First-principles data

crystal & symmetry & case & theory & remark & theoretical band gap [eV] & measured \\
\hline
NbAsP & Cm & -1.5% uniaxial strain along [010] & DFT-PBEsol & - & 0.00 & - \\
orthorhombic Ga1 In1 S2 & Pmn2$_{1}$, No. 31 & - & GW (G0W0@PBE) & - & 2.12 & - \\
monoclinic Be5 O6 Zn1 & Cm, No. 8 & - & HSEsol & - & 6.51 & - \\
orthorhombic As3 Ga2 In4 Sb3 & Amm2, No. 38 & applied [100]–[010] shear of +4.5% & DFT-PBE & - & 0.00 & - \\
CdO & Fm-3m & at 6 GPa & DFT-PBE & - & 0.00 & CdO (Fm-3m) at ambient pressure: band gap 0.8 eV \\
trigonal As2 Mn2 Sr1 & P-3m1, No. 164 & (0001) in-plane biaxial strain of +0.8% & BLYP & doubtful: so small a gap may close between the k-points & 0.10 & - \\
orthorhombic Mo2 S1 Se3 & Pmn2$_{1}$, No. 31 & - & DFT-HSE06 & - & 1.34 & - \\
rhombohedral As2 Ru1 Sn1 & R3m, No. 160 & pressure: 0.5 GPa & DFT-PBEsol & - & 0.00 & - \\
monoclinic Al2 N7 Sc5 & C2/m, No. 12 & - & DFT-PBE & - & 0.27 & - \\
MgSnCd2O4 & C2/m & at 12 GPa & DFT-PBE & doubtful: the gap is so narrow that the bands may be crossed or inverted & 0.14 & - \\
SnGe3O7 & C2 & - & HSE06@PBE & - & 2.42 & - \\
Li2La2Ti3O10 & I4/mmm & at 12 GPa & DFT-PBEsol & - & 1.86 & Li2La2Ti3O10 (I4/mmm) at ambient pressure: band gap 3.64 eV (powder) \\
rock-salt barium telluride & Fm-3m, No. 225 & - & PBEsol0 & - & 2.70 & - \\
Au4GaPb & R3 & at 12 GPa & rSCAN & - & 0.00 & - \\
orthorhombic Hf1 Mg1 O5 Ti1 & Amm2, No. 38 & -1.2% uniaxial strain parallel to [001] & vdW-DF & - & 3.13 & - \\
rhombohedral C1 Hf4 N4 Zr1 & R3m, No. 160 & (0001) in-plane biaxial strain of -2% & DFT (LDA) & - & 0.00 & - \\
thortveitite-type indium germanate & - & (001) in-plane biaxial strain of +3%, no out-of-plane cell relaxation & HSE06@PBE & - & 3.22 & unstrained In2Ge2O7 (C2/m): band gap 4.43 eV \\
hexagonal Lu1 Re6 Sn6 & P6/mmm, No. 191 & (0001) in-plane biaxial strain of -2.4% & DFT-PBEsol & - & 0.00 & - \\
rock-salt calcium selenide & - & applied [001]–[110] shear of +2.25% & B3PW91 & - & 3.34 & unstrained CaSe (NaCl type, Fm-3m): band gap 3.85 eV (single crystal, 2 K, indirect, X conduction band to Γ valence band) \\
orthorhombic Ag2 Cu1 Sn1 & Pmn2$_{1}$, No. 31 & applied [001]–[100] shear of +4.5% & DFT-PBEsol & - & 0.00 & - \\
HfNb2TiO8 & Pm & -1.2% uniaxial strain along [100] & DFT-r2SCAN & - & 0.00 & - \\
SrBaHf2O6 & P4/mmm & - & GW (G0W0@PBE) & - & 5.09 & - \\
hexagonal Mo1 Se4 W1 & P-6m2, No. 187 & - & GW (G0W0@PBE) & - & 1.37 & Mo0.5W0.5Se2 (monolayer, P63/mmc): optical gap 1.65 eV (monolayer, 12 K, photoluminescence) \\
cubic gallium arsenide & Pa-3, No. 205 & at the lattice parameters of InAs & DFT-HSE06 & - & 0.00 & unstrained GaAs (F-43m): band gap 1.35 eV (direct) \\
tetragonal Au2 In5 & I4/mmm, No. 139 & pressure: 8 GPa & vdW-DF-cx & - & 0.00 & - \\
hexagonal B4 Ta1 W1 & P-6m2, No. 187 & - & DFT-PBE & - & 0.00 & - \\
wurtzite GaN & P63mc & +1.5% biaxial strain in the (0001) plane, other dimensions held & GW (G0W0@PBE) & - & 2.66 & unstrained GaN (wurtzite, P63mc): band gap 3.5 eV (300 K) \\
trigonal zirconium disulfide & P-3m1, No. 164 & - & HSE06@PBE & - & 1.59 & band gap 1.7 eV \\
monoclinic C8 Si7 Sn1 & Cm, No. 8 & - & PBE0@PBE & - & 3.19 & - \\
trigonal Al1 B1 N2 & P3m1, No. 156 & (0001) in-plane biaxial strain of -4.5%, no out-of-plane cell relaxation & DFT-HSE06 & - & 4.84 & - \\
FeB-type manganese monoboride & Pnma, No. 62 & alternating spin-up and spin-down (010) planes & DFT-PBEsol & - & 0.00 & MnB (Pnma): band gap 0 eV (a metal, no gap) \\
rhombohedral S1 Te1 W1 & R3m, No. 160 & - & PBE0@PBE & - & 1.51 & - \\